{"compound": "hexagonal Co2CO", "space_group": "P-6m2, hexagonal", "system": "in the Cr2CO lattice", "method": "PBEsol+U", "theoretical band gap [eV]": 0.0}
{"compound": "monoclinic Ge2Si3", "space_group": "C2/m, monoclinic", "method": "HSE06", "theoretical band gap [eV]": 1.0}
{"compound": "LiYPCl", "space_group": "R3m", "system": "+0.75% biaxial strain in the (0001) plane", "method": "HSE06@PBE", "theoretical band gap [eV]": 2.8}
{"compound": "Hg3Bi2S2Cl8", "space_group": "C2/m", "method": "PBE+D3", "theoretical band gap [eV]": 3.0, "expt.": "band gap 3.26 eV (optical measurement)"}